Calculated properties

Crystal	Space group	System	Functional	Remark	Result	expt.
ZnBeS2	Pna21, orthorhombic	-	r²SCAN+D3(BJ)	-	harmonic average of the effective mass of holes over crystal directions 0.578 m₀	-
GaInAg2Ca4 (11-20) surface	R-3m, rhombohedral	7.8 Å thick film	HSE06	-	electron work function 3.3 eV	-
Sc2SiO5 (scandium oxyorthosilicate)	I41/amd, tetragonal	-	MACE-MPA-0 (machine-learned potential)	-	formation energy from the elements -3.4 eV per atom	-
AuAg4	-	(10-11) film, about 10 Å thick ({733} on the underlying cubic axes), with In for the outermost Ag	HSE06	-	computed band-gap energy 0.0 eV	-
K2S2O5 (010) surface	P21/m, monoclinic	12.3 Å thick film	HISS	-	computed band-gap energy 5.2 eV	-
Ge3SiC4	Pm, monoclinic	neutral C_{Ge} defect (1-fold site), 32-atom supercell, elemental reference states	SOGGA	doubtful: it includes the strain energy of another functional's geometry	defect formation enthalpy ΔHf 1.6 eV	-
M-YTaO4	C2/c	Ru substituting for Ta, 1 in 4	HSE06	-	computed maximum bandgap in the neighbourhood of the Fermi energy 2.393 eV; computed electronic gap between occupied and empty levels 2.393 eV; total magnetic moment per cell 3 Bohr magnetons; largest atomic spin magnetic moment 2.054 Bohr magnetons	undoped YTaO4 (C2/c): optical gap = 5.0 eV (single crystal, absorption edge from Tauc plots of polarized transmittance)
Ag2KCs3SbAs	Pm, monoclinic	-	r²SCAN+SOC	-	computed band-gap energy 1.3 eV	-
BiZnCu (110) surface	F-43m, cubic	4.4 Å thick film	BEEF-vdW	-	electron work function 3.5 eV	-
RhCuGe	P-62m, hexagonal	-	rMS-RPBEl	-	D(E) averaged from about 0.4 eV below to about 0.4 eV above EF 0.261 states/eV per atom	-
IrCo	P-6m2	(11-20) surface, 5.3 Å film	PBEsol	-	γ_surf 3.2 J m⁻²	-
RhIrBaB2	I-4m2, tetragonal	-	PBEsol	without LO-TO splitting	ω_max(Γ) 574 cm-1	-
GeS2	I-42d	Ir substituting for Ge, 10% Ir	PBEsol	-	total magnetic moment per cell 1 Bohr magnetons; largest atomic spin magnetic moment 0.332 Bohr magnetons	-
Sc2YN	R-3m, rhombohedral	-	v2-sregTM	-	D(E) averaged from about 0.2 eV below to about 0.2 eV above EF 1.181 states/eV per atom; average Fermi velocity 1.872 10⁵ m/s	-
AlGa3P4	P3m1, trigonal	neutral Ga_{P} defect (site 3 of 8), 48-atom supercell, elemental reference states	PBEsol	-	defect formation enthalpy ΔHf 2.5 eV	-
Ga4TeS3	Cm, monoclinic	P_{S} defect (site 1 of 3), 1 out of 12	rVV10	-	substitution energy 1.5 eV	-
SnHf4C2Se	P-6m2, hexagonal	S_{Se} defect, 1 out of 4	MS0	-	D(E) averaged from about 0.4 eV below to about 0.4 eV above EF 0.284 states/eV per atom	-
CuTi4Si4 (010) surface	C2/m, monoclinic	5.4 Å thick film	PBEsol	-	electron work function 4.2 eV	-
CaCdI4	C2/m	-	PET-OMAD-S+D3(BJ) (machine-learned potential)	-	softest optical mode frequency at q = 0 (negative if unstable) 36.18 cm-1	-
Zr2Y3N4	P-3m1, trigonal	neutral Zr_{Y} defect (6-fold site), 36-atom supercell, elemental reference states	LDA	doubtful: it includes the strain energy of another functional's geometry	defect formation enthalpy ΔHf 0.3 eV	-
Sc3HfAl8	Cm	neutral Al vacancy (site 4 of 4), 36-atom cell, from the pure elements	HSE06	doubtful: it includes the strain energy of another functional's geometry	defect formation enthalpy ΔHf 2.2 eV	-
ZnNiLa2O6	C2/m, monoclinic	-	DD-r²SCANH	-	computed maximum bandgap in the neighbourhood of the Fermi energy 2.020 eV; computed electronic gap between occupied and empty levels 2.020 eV	-
ZnTe (zinc telluride)	P6422, hexagonal	Cr_{Zn} defect, 1 out of 12	PBEsol	-	substitution energy 1.4 eV	-
Mn4NbZr (10-10) surface	P-3m1, trigonal	12.5 Å thick film	TASK	-	net magnetization 1.9 μ_B/atom	-
NaKCsP (10-10) surface	P-3m1, trigonal	9.0 Å thick film	r²SCAN	-	EA 1.5 eV	-
Y2La4O9	P1, triclinic	N_{O} defect (site 8 of 9), 1 out of 18	PBEsol	doubtful: it relaxed to a cell whose proportions differ from the given one's by over 8%	total magnetic moment per cell 1 Bohr magnetons; largest atomic spin magnetic moment 0.602 Bohr magnetons	-
RhZnF6 (10-10) surface	R-3, rhombohedral	5.8 Å thick film	HSE06	doubtful: this k-mesh is coarse for a metal	VBM depth below vacuum 9.8 eV	-
In2Ru2LaB	P4/mmm, tetragonal	Ga_{B} defect, 1 out of 4	PET-OMat-S (machine-learned potential)	-	substitution energy -0.1 eV	-
Al4CuAg3La2	P-4m2, tetragonal	-	HSE12s	-	bulk modulus 77 GPa	-
FeCrV (100) surface	P4/nmm, tetragonal	5.7 Å thick film	PBEsol	doubtful	net magnetization 0.8 μ_B/atom	-
AlGaS3	Pnma, orthorhombic	-	HSE06	-	computed band-gap energy 3.8 eV	-
Cd2HgTe3	Cmc21	-	PBEsol	-	bulk modulus 42 GPa	-